First-principles data

At the DFT-PBEsol level, Pb substituting for Bi in a sheet of SiBiTe3 (1 in 6) shows a computed largest Eg near the Fermi energy of 1.206 eV and a computed HOMO-LUMO gap of 0.000 eV. According to vdW-DF2, In2Te5(I) has a computed largest Eg near the Fermi energy of 0.837 eV and a computed HOMO-LUMO gap of 0.837 eV. At the DFT-HSE06 level, Na_Rb (next to 4 Au and 2 Br) in Rb3AuBr2 (space group I4/mmm, tetragonal) (1 out of 15) shows a computed largest Eg near the Fermi energy of 3.238 eV and a computed HOMO-LUMO gap of 3.238 eV. At the DFT-HSE06 level, V_O^× (next to 1 P) in stillwellite-type SrBPO5 (24 atoms per supercell) shows a computed largest Eg near the Fermi energy of 6.163 eV and a computed HOMO-LUMO gap of 6.163 eV. According to DFT (LDA), Ca_Mg (site 1 of 3) in Mg5Zn2O7 (space group Immm, orthorhombic) (dopant: Ca, 20%) has a computed largest Eg near the Fermi energy of 2.587 eV and a computed HOMO-LUMO gap of 2.587 eV. Experiment gives undoped Sc2S3 (Fddd) a band gap of 2.8 eV. At the DFT-HSE06 level, Sb_S (site 2 of 2) in Sc2S3 (space group Fddd, orthorhombic) (1 out of 24) shows a computed largest Eg near the Fermi energy of 0.658 eV, a computed HOMO-LUMO gap of 0.658 eV, a M_tot per cell of 1 μ_B and a largest atomic spin magnetic moment of 0.441 μ_B. According to DFT-PBEsol, Al_Zn (site 2 of 3) in Mg4CdZn3O8 (space group P3m1, trigonal) (1 out of 12) has a computed largest Eg near the Fermi energy of 0.506 eV and a computed HOMO-LUMO gap of 0.000 eV. According to DFT-HSE06, BaCu2O2 (space group I4_1/amd, tetragonal) has a computed largest Eg near the Fermi energy of 2.610 eV and a computed HOMO-LUMO gap of 2.610 eV. At the ωB97X level, RbHgBiBr6 (space group P312) shows a computed largest Eg near the Fermi energy of 8.090 eV and a computed HOMO-LUMO gap of 8.090 eV. At the HISS level, Cu_Pd in a sheet of PdSnSe4 (1 out of 6) shows a computed largest Eg near the Fermi energy of 0.682 eV, a computed HOMO-LUMO gap of 0.682 eV, a M_tot per cell of 1 μ_B and a largest atomic spin magnetic moment of 0.179 μ_B. When undoped RbCu2VS4 (Ama2) is measured, the band gap is 1.45 eV (optical measurement). At the DFT-HSE06 level, Tl substituting for Rb in RbCu2VS4 (space group Ama2) (1 in 4) shows a computed largest Eg near the Fermi energy of 2.145 eV and a computed HOMO-LUMO gap of 2.145 eV. According to HISS, Co substituting for Nb in LiNbO2 (space group P63/mmc) (12.5% Co) has a computed largest Eg near the Fermi energy of 0.855 eV, a computed HOMO-LUMO gap of 0.855 eV, a M_tot per cell of 4 μ_B and a largest atomic spin magnetic moment of 2.422 μ_B. According to RS-DDH, Sc_Y^× (site 1 of 3) in Y3Sc2InN6 (space group P4mm, tetragonal) (48 atoms per supercell) has a computed largest Eg near the Fermi energy of 1.078 eV and a computed HOMO-LUMO gap of 1.078 eV. At the DFT-HSE06 level, Bi_Te (site 2 of 3) in Pb6SSe2Te3 (space group P1, triclinic) (1 out of 6) shows a computed largest Eg near the Fermi energy of 0.409 eV and a computed HOMO-LUMO gap of 0.000 eV. At the DD-r2SCANH level, a neutral S interstitial in BSF (space group Amm2) (24-atom cell) shows a computed largest Eg near the Fermi energy of 4.421 eV and a computed HOMO-LUMO gap of 4.421 eV. According to AM05, Pb_W in WAlO4 (space group C2/m, monoclinic) (1 out of 8) has a computed largest Eg near the Fermi energy of 1.029 eV and a computed HOMO-LUMO gap of 1.029 eV. According to DFT-HSE06, Si_Ga in In2GaP2As (space group I-4m2, tetragonal) (1 out of 5) has a computed largest Eg near the Fermi energy of 1.055 eV and a computed HOMO-LUMO gap of 0.000 eV. At the DFT-HSE06 level, As_O (site 2 of 2) in BeH2O2 (space group P2_12_12_1, orthorhombic) (1 out of 16) shows a computed largest Eg near the Fermi energy of 2.071 eV, a computed HOMO-LUMO gap of 2.071 eV and a M_tot per cell of 1 μ_B. According to DFT-HSE06, I substituting for Br in Cs2GeCl5Br (space group I4mm) (1 in 4) (remark: doubtful) has a computed largest Eg near the Fermi energy of 2.648 eV. According to DFT-r2SCAN, V_As^× (4-fold site) in NaBe4As3 (space group R-3m, rhombohedral) (32 atoms per supercell) has a computed largest Eg near the Fermi energy of 0.234 eV and a computed HOMO-LUMO gap of 0.000 eV. At the DFT-HSE06 level, N_O (2-fold site) in GdSeO3Cl (space group Pnma, orthorhombic) (1 out of 12) shows a computed largest Eg near the Fermi energy of 2.884 eV, a computed HOMO-LUMO gap of 2.595 eV, a M_tot per cell of 29 μ_B and a largest atomic spin magnetic moment of 6.946 μ_B. According to ωB97X, V_Br^× in Ba2AuO2Br (space group R-3m, rhombohedral) (24 atoms per supercell) (remark: doubtful: the run may have ended in a false, metastable or unconverged electronic or spin state) has a computed largest Eg near the Fermi energy of 3.287 eV, a computed HOMO-LUMO gap of 1.942 eV and a largest atomic spin magnetic moment of 0.017 μ_B. In experiments on undoped Mo3Te4 (hR15, R-3), the band gap is 0 eV (a metal, no gap). At the DFT-HSE06 level, S_Te (3-fold site) in Chevrel-phase Mo3Te4 (1 out of 16) shows a computed largest Eg near the Fermi energy of 1.072 eV and a computed HOMO-LUMO gap of 0.102 eV. At the r2SCAN+D3(BJ)-ATM level, Ag_Au in Fr4AuBr3 (space group Cmmm, orthorhombic) (1 out of 4) shows a computed largest Eg near the Fermi energy of 2.333 eV and a computed HOMO-LUMO gap of 2.333 eV. According to DFT-HSE06, Ba2AlBiO6 (space group Fm-3m, cubic) has a computed largest Eg near the Fermi energy of 2.665 eV and a computed HOMO-LUMO gap of 1.102 eV. According to DFT-PBEsol, Cl_O (site 6 of 6) in BaV3O8 (space group P2_1/m, monoclinic) (dopant: Cl, 6.25%) (remark: doubtful) has a computed largest Eg near the Fermi energy of 1.545 eV. According to AK13, Se_O (site 3 of 3) in Ba2WO3F4 (space group Cc, monoclinic) (1 out of 12) has a computed largest Eg near the Fermi energy of 2.793 eV and a computed HOMO-LUMO gap of 2.793 eV. According to DFT-HSE06, As substituting for Se (site 6 of 6) in Mg3Cd5Se8 (space group Pm) (1 in 16) (remark: doubtful) has a computed largest Eg near the Fermi energy of 1.051 eV. According to DFT-HSE06, Fr_i^× in FrAt (space group Pm-3m, cubic) (32 atoms per supercell) (remark: doubtful: the k-mesh, or the interpolation on it, may be too coarse) has a computed largest Eg near the Fermi energy of 3.088 eV. At the DFT-HSE06 level, CuGaSiSe4 (space group I-4) shows a computed largest Eg near the Fermi energy of 2.647 eV and a computed HOMO-LUMO gap of 2.647 eV. At the DFT-HSE06 level, Cd5ZnSe5Te (space group P1, triclinic) shows a computed largest Eg near the Fermi energy of 1.552 eV and a computed HOMO-LUMO gap of 1.552 eV. When undoped AgInTe2 (chalcopyrite, I-42d) is measured, the band gap is 0.96 eV. At the sX-LDA level, Au_Ag in chalcopyrite AgInTe2 (1 out of 8) shows a computed largest Eg near the Fermi energy of 0.631 eV and a computed HOMO-LUMO gap of 0.631 eV.